DFT results

We ran GFN1-xTB (tight binding) on NbTiS4 (space group P-6m2) and found that its DOS within ~0.2 eV of E_F is 1.034 states/eV per atom.

When B1-MoN (space group Fm-3m) is calculated with optB88-vdW, the DOS within ~0.2 eV of E_F is 0.907 states/eV per atom.

We ran PBE on Nb3CN2 (space group Immm) and found that its DOS within ~0.2 eV of E_F is 0.432 states/eV per atom, its direction-averaged Drude plasma frequency is 7.000 eV and its ρ_0λ averaged over transport directions is 7.267 10⁻¹⁶ Ω m².

We ran r²SCAN+D4 on selenium (Se) (space group C2/m) (remark: doubtful) and found that its DOS within ~0.2 eV of E_F is 0.122 states/eV per atom.

We ran r2SCAN on TiRu3Al6 (space group Amm2) (external pressure of 5 GPa) and found that its DOS within ~0.2 eV of E_F is 0.336 states/eV per atom.

We ran r2SCAN on rutile palladium dioxide (external pressure of 8 GPa) and found that its DOS within ~0.2 eV of E_F is 0.646 states/eV per atom.

When delta′-NbN (space group P63/mmc) (started as P63/mmc (form 2)) is calculated with PBEsol, the DOS within ~0.2 eV of E_F is 0.207 states/eV per atom, the mean carrier speed at the Fermi energy is 4.702 10⁵ m/s and the relative energy E_rel vs. the P63/mmc (form 1) polymorph is -173.2 meV per atom.

We ran PBE on B2 LaMg (space group Pm-3m) and found that its DOS within ~0.2 eV of E_F is 1.014 states/eV per atom and its mean carrier speed at the Fermi energy is 3.734 10⁵ m/s.

We ran BLYP on ZrTi3Si2Ge2 (space group Pmm2) and found that its DOS within ~0.2 eV of E_F is 0.487 states/eV per atom.

We ran PBE on TiTa2Nb2N5 (space group C2/m) (+3% biaxial strain parallel to (010), zero out-of-plane strain) and found that its DOS within ~0.2 eV of E_F is 0.372 states/eV per atom.

When CuBiTe2 (space group R3m) is calculated with PBE, the DOS within ~0.2 eV of E_F is 0.310 states/eV per atom.

When a sheet of NbOSe is calculated with PW91, the DOS within ~0.2 eV of E_F is 1.210 states/eV per atom.

We ran PBEsol on CoNiPAs (space group Pmm2) (at 4 GPa) and found that its DOS within ~0.2 eV of E_F is 0.571 states/eV per atom.

When VPtSe4 (space group C2/m) is calculated with vdW-DF-cx, the DOS within ~0.2 eV of E_F is 0.411 states/eV per atom, the spin polarization P close to the Fermi level is 64.09 % and the maximum atom-resolved spin moment is 1.415 μB.

We ran PBE on Co2PtNi5 (space group Cmmm) and found that its DOS within ~0.2 eV of E_F is 1.416 states/eV per atom, its spin polarization P close to the Fermi level is -76.62 % and its maximum atom-resolved spin moment is 1.757 μB.

When CoPdGe2 (space group P21) (on the lattice of RuPdGe2) is calculated with PBE, the DOS within ~0.2 eV of E_F is 0.521 states/eV per atom.

When tin ditelluride (SnTe2) (space group P-3m1) is calculated with PBE+D3(BJ), the DOS within ~0.2 eV of E_F is 0.544 states/eV per atom and the mean carrier speed at the Fermi energy is 9.443 10⁵ m/s.

We ran rev-vdW-DF2 on VIrSi2 (space group Pmc2_1) (-3% biaxial strain parallel to (001), zero out-of-plane strain) and found that its DOS within ~0.2 eV of E_F is 0.482 states/eV per atom.

When RhCo2Ni (space group P3m1) is calculated with PBEsol, the DOS within ~0.2 eV of E_F is 1.154 states/eV per atom, the mean carrier speed at the Fermi energy is 2.815 10⁵ m/s, the spin polarization P close to the Fermi level is -40.40 % and the maximum atom-resolved spin moment is 1.776 μB.

When WNbCN (space group R3m) is calculated with PBE, the DOS within ~0.2 eV of E_F is 0.363 states/eV per atom and the mean carrier speed at the Fermi energy is 6.092 10⁵ m/s.

When TiCrC2 (space group R-3m) (uniaxial ε_[0001] = -3.6%, ε_⊥ = 0) is calculated with PBE, the DOS within ~0.2 eV of E_F is 0.577 states/eV per atom, the mean carrier speed at the Fermi energy is 2.665 10⁵ m/s, the elastic strain energy is 21.43 meV per atom and the σ (uniaxial, tension positive) is -20.91 GPa.

We ran PBE on GaAlNP (space group Pmm2) (remark: doubtful) and found that its DOS within ~0.2 eV of E_F is 0.038 states/eV per atom.

When A15 Ti3Hg is calculated with RPBE, the DOS within ~0.2 eV of E_F is 0.855 states/eV per atom.

When copper antimony diselenide (CuSbSe2) (space group R-3m) is calculated with PBEsol, the DOS within ~0.2 eV of E_F is 0.241 states/eV per atom and the mean carrier speed at the Fermi energy is 6.402 10⁵ m/s.

When MnCoNi6 (space group C2/m) (+0.5% biaxial strain parallel to (001)) is calculated with PBE, the DOS within ~0.2 eV of E_F is 1.309 states/eV per atom, the spin polarization P close to the Fermi level is -64.68 %, the maximum atom-resolved spin moment is 3.283 μB, the elastic strain energy is 0.500 meV per atom and the half-trace of the in-plane stress tensor (compression negative) is 1.433 GPa.

When ordered TiGe0.5Si1.5 (space group C2) (-4.5% biaxial strain parallel to (001)) is calculated with PBE, the DOS within ~0.2 eV of E_F is 0.377 states/eV per atom.

We ran rev-vdW-DF2 on Pb2Si3C4Ge (space group R3m) (constrained to the Sn2Si3C4Ge lattice) and found that its DOS within ~0.2 eV of E_F is 0.200 states/eV per atom.

We ran r²SCAN+rVV10 on D023 titanium trialuminide (space group I4/mmm) and found that its DOS within ~0.2 eV of E_F is 0.320 states/eV per atom.

We ran SCAN on WTiSi2 (space group P-6m2) and found that its DOS within ~0.2 eV of E_F is 0.395 states/eV per atom and its mean carrier speed at the Fermi energy is 4.774 10⁵ m/s.

We ran PBEsol on TaNbCN (space group P6_3mc) (+1.6% biaxial strain parallel to (0001)) and found that its DOS within ~0.2 eV of E_F is 0.303 states/eV per atom, its elastic strain energy is 9.749 meV per atom and its half-trace of the in-plane stress tensor (compression negative) is 8.870 GPa.

When GaVCGe (space group P3m1) (external pressure of 1.5 GPa) is calculated with LDA, the DOS within ~0.2 eV of E_F is 0.627 states/eV per atom and the spin polarization P close to the Fermi level is -20.28 %.

We ran r2SCAN on strontium copper tungstate (Sr2CuWO6) (space group Fm-3m) (external pressure of 2 GPa) and found that its DOS within ~0.2 eV of E_F is 0.197 states/eV per atom, its spin polarization P close to the Fermi level is -100 % and its maximum atom-resolved spin moment is 0.672 μB. As measured, Sr2CuWO6 (I4/m) has an ordered moment of 0.57 μB (for Cu, at 3 K, by neutron diffraction, on a powder).